DFT results

We ran DFT-PBE on a neutral Pt vacancy (10-fold site) in NiPt3Si4 [I4mm] (32-atom cell) and found that its density of states within about 0.4 eV of the Fermi level is 0.298 states/eV per atom.
When a neutral Pt-on-Al antisite in Mo6PtAl [Pm-3] (32-atom cell, from the pure elements) is calculated with PET-MAD-S 1.6 (machine-learned potential), the defect formation energy is 1.2 eV.
When neutral antisite Ge on the Si sublattice in Sn2SiGe3 [P3m1, trigonal] (24-atom supercell, referenced to the pure elements) is calculated with PBE+D3(BJ) (remark: doubtful: it includes the strain energy of another functional's geometry), the defect formation energy is -0.2 eV.
When an isolated sheet of InAl2Se2S is calculated with DFT (r2SCAN), the calculated band gap is 2.2 eV.
When a neutral I vacancy in CdHgPI [Pmm2, orthorhombic] (32-atom supercell, referenced to the pure elements) is calculated with MACE-MPA-0 (machine-learned potential), the defect formation energy is 1.8 eV.
When CuI [P3m1, trigonal] is calculated with DFT (r2SCAN), the hole mass (harmonic mean over directions) is 0.730 m_e. Experimentally, CuI (F-43m) has a hole mass of 1.4 m_e (from emission band temperature shift, exciton-electron collision emission).
When SnSi2GeO8 [P-1] is calculated with rigid-ion Morse (force field), the bulk modulus is 274 GPa.
We ran WC on L21 Co2FeAl and found that its density of states within about 0.4 eV of the Fermi level is 0.454 states/eV per atom and its largest spin moment on one atom is 2.627 μB. Experiment gives CoFe0.5Al0.5 (Pm-3m) an ordered moment of 2.68 μB (film, 10 nm, for Fe, 300 K, XMCD sum rules).
When a (101) film of RuNi (about 8 Å thick ({111} on the underlying cubic axes), with Ag for the outermost Ni) is calculated with PBE+SOC, the work function is 4.3 eV.
When ordered In0.4Ga0.6As [Cm, monoclinic] is calculated with DFT (r2SCAN), the hole mass (harmonic mean over directions) is 0.074 m_e.
When substitutional Ge on the As site (site 2 of 3) in Ga4NAs3 [Cm, monoclinic] (doped with 16.7% germanium) is calculated with PBEsol+D3, the density of states within about 0.4 eV of the Fermi level is 0.158 states/eV per atom.
We ran PET-MAD-S 1.6+D3(BJ) (machine-learned potential) on ordered In0.5Ga0.5S [R3m, rhombohedral] and found that its elastic constant C44 is 12.05 GPa and its Poisson's ratio (Hill average) is 0.256.
When the (100) face of In3PAsSb [Imm2, orthorhombic] (10.9 Å thick layer) is calculated with revPBE+D3(BJ), the ionization energy is 4.5 eV.
When Co [Fm-3m, cubic] is calculated with DFT-PBE, the density of states within about 0.2 eV of the Fermi level is 1.120 states/eV per atom, the mean Fermi velocity is 3.812 10⁵ m/s, the spin polarisation near the Fermi level is -73.31 % and the largest spin moment on one atom is 1.673 μB. In the lab, Co (cubic close-packed (fcc), nanocrystalline, Fm-3m) shows an ordered moment of 1.8 μB (film, 21.6 nm, for Co, 300 K, SQUID magnetometry).
We ran DFT (r2SCAN) on a neutral Ba vacancy in Ba2SrWO6 [R-3, rhombohedral] (30-atom supercell, referenced to the pure elements) and found that its defect formation energy is 9.1 eV.
We ran hybrid DFT (HSE06) on the (111) face of diamond-cubic Ge (slab thickness 16.6 Å, H-passivated) and found that its calculated band gap is 0.8 eV.
We ran PET-OMat-S+D3(BJ) (machine-learned potential) on In6Te3Se2S [Cm, monoclinic] (remark: without LO-TO splitting) and found that its top optical phonon is 240 cm-1.
When substitutional Cl on the S site (site 2 of 3) in ordered SnS1.75Se0.25 [R3m, rhombohedral] (1 out of 14) is calculated with PW91 (remark: doubtful: it includes the strain energy of another functional's geometry), the substitution energy is -0.5 eV.
When PbBiFeZrO6 [Imm2] is calculated with DFT (r2SCAN), the net moment is 0.5 μB/atom.
When Sc substituting for V (site 2 of 2) in TiV3O8 [P2/m] (16.7% Sc) is calculated with hybrid DFT (HSE06), the net spin moment of the cell is 4 μB and the largest spin moment on one atom is 1.061 μB.
When a neutral In-on-Sb antisite (next to 4 In) in In2GaSb3 [P3m1] (24-atom cell) is calculated with DFT-PBE, the density of states within about 0.4 eV of the Fermi level is 0.202 states/eV per atom.
When the (110) face of rock-salt NaCl (8.1 Å thick layer) is calculated with HSE06@PBE, the electron affinity is 1.8 eV. In experiments on NaCl (Fm-3m), the electron affinity is 0.5 eV (single crystal, from Ag vacuum threshold minus Ag contact barrier, internal photoemission threshold).
We ran DFT-PBE on the (001) face of ordered Zr0.2Ti0.8N [Immm, orthorhombic] (22.9 Å thick layer) and found that its mean distance to the nearest neighbour is 2.100 Å, its distance between the film's outermost nuclei is 21.37 Å and its shortest distance between two atoms is 1.988 Å.
When Cr substituting for Mo (site 3 of 3) in WMo3S8 [Pmm2] (8.33% Cr) is calculated with DFT (LDA) (remark: doubtful), the calculated widest gap near the Fermi level is 0.664 eV and the calculated gap between filled and empty levels is 0.664 eV.